DFT results

CsCuBeS2 (space group Cmme)
functional: r²SCAN
volume: 22.5 Å³/atom

Lu3Ni7B2 (space group P63/mmc)
functional: r²SCAN
volume: 12.6 Å³/atom

AgFeF5 (space group C2/c)
functional: r²SCAN+U
volume: 14.4 Å³/atom

CaNiRhAs2 (space group P4/nmm)
functional: r²SCAN
volume: 16.8 Å³/atom

C4H12N2O8SeU (space group C2/m)
functional: r²SCAN+rVV10
volume: 10.6 Å³/atom

Pb3O2(TeO3) (space group Cmc21)
functional: r²SCAN+rVV10
volume: 18.8 Å³/atom

PtAuBi6 (space group R-3)
functional: r²SCAN+rVV10
volume: 28.1 Å³/atom

LaNiGe (space group P-6m2)
functional: r²SCAN
volume: 21.3 Å³/atom

Pd12SiBi3 (space group P4/mmm)
functional: r²SCAN
volume: 16.5 Å³/atom

PrRhGe3 (space group I4mm)
functional: r²SCAN
volume: 19.6 Å³/atom

Tl3Cu2NiBr9 (space group P-3m1)
functional: r²SCAN+U+rVV10
volume: 26.1 Å³/atom

TaW4Ge2Si8 (space group I4/mmm)
functional: r²SCAN
volume: 13.9 Å³/atom

AlAmO3 (space group I4/mcm)
functional: r²SCAN
volume: 10.6 Å³/atom

Y4CoGa3 (space group Pmm2)
functional: r²SCAN
volume: 23.1 Å³/atom

NiGa (space group C2/m)
functional: r²SCAN
volume: 12.8 Å³/atom
experiment: NiGa (Pm-3m): volume 12.02 Å³/atom (diffraction)

antiperovskite La3InO
functional: r²SCAN+rVV10
volume: 25.9 Å³/atom